ReB2-type RuB₂ by OFR2 → density of states within about 0.2 eV of the Fermi energy 0.351 states/eV per atom
InGaN2 in R-3m, -0.8% biaxial strain in the (10-10) plane by N12 → strain-induced change in total energy 1.496 meV atom⁻¹, ⟨σ_∥⟩ (tension positive) -2.680 GPa
CoGe2 in Pnnm by HSE12s → lowest Γ-point phonon frequency excluding acoustic modes (imaginary reported as negative) 83.89 1/cm
cinnabar (HgS), -0.8% biaxial strain in the (11-20) plane by HSE06+D3(BJ) → volume per atom 23 Å3/atom; vs experimental value: unstrained HgS (P3221): volume = 23.55 Å³/atom (diffraction)
In₂Al₂NP₃ in Cm by DFT (PBEsol) → volume per atom 20 Å3/atom
AlNaS₂ in C2 by hybrid DFT (HSE06) → computed energy band gap 4.4 eV
PdNiCo₄Y₆ in I4/mmm by DFT (PBEsol) → formation energy from the elements -0.3 eV atom⁻¹
GaInS₂Te in Cc by r2SCAN+D3(BJ) → mean clamped-ion dielectric constant 6.336, long-wavelength index of refraction (isotropic average) 2.517
GaCaH₅ in P2₁, +1% biaxial strain in the (001) plane by DFT (PBEsol) → volume per atom 10 Å3/atom
PbSn₂GeSe₂Te₂ in Pm, -0.8% biaxial strain in the (001) plane by SCAN → computed minimum vertical band gap 0.434 eV
NiBaO₃ in P6₃mc, -1% biaxial strain in the (0001) plane by PET-OMat-S (machine-learned potential) → strain-induced change in total energy 1.839 meV atom⁻¹, ⟨σ_∥⟩ (tension positive) -2.203 GPa
LiRh₂Si₂ in P4/mbm by DFT (r2SCAN) → density of states within about 0.2 eV of the Fermi energy 0.214 states/eV per atom